Simulation summary

CsRbV2N4 [F-43m] by HSE06 => theoretical VBM–CBM gap 1.3 eV
tetragonal SrTiO3 [I4/m] by HSEsol => theoretical VBM–CBM gap 4.4 eV [experiment: SrTiO3 (perovskite, Pm-3m): band gap = 3.25 eV (ellipsometry)]
LaBi2O4Cl [P4/mmm] by HISS => theoretical VBM–CBM gap 2.6 eV [experiment: LaBi2O4Cl (P21/c): band gap = 2.79 eV (powder, optical absorption edge)]
O3-NaCoO2 [R-3m] by PBEsol (remark: doubtful) => theoretical VBM–CBM gap 0.8 eV
orthorhombic CO2 [Pbcn] by DD-r2SCANH => theoretical VBM–CBM gap 12.0 eV
rhombohedral Zn2In2S5 [R3m], biaxial ε∥ = -1.5%, (11-20) plane by HSE06+D3 => theoretical VBM–CBM gap 1.2 eV [experiment: unstrained Zn2In2S5 (IIIa, R3m): band gap = 2.7 eV (300 K, direct, E perpendicular to c, absorption)]
monoclinic FeGaI6 [Cm], at 2 GPa by evGW@r2SCAN => theoretical VBM–CBM gap 3.4 eV
trigonal WMo2TaSe8 [P3m1] by vdW-DF2 => theoretical VBM–CBM gap 0.0 eV
orthorhombic Hf2Ti2PdCu [Cmmm], biaxial ε∥ = -2.4%, (001) plane by PBEsol => theoretical VBM–CBM gap 0.0 eV
tetragonal AuSnBi [I4mm] by r2SCAN+SOC => theoretical VBM–CBM gap 0.0 eV
SnS2 [R-3m] by HSE06+D3(BJ) => theoretical VBM–CBM gap 2.3 eV [experiment: SnS2 (2H): band gap = 2.18 eV]
tetragonal MgZn2HgTe4 [I-4] by HSE12s => theoretical VBM–CBM gap 1.8 eV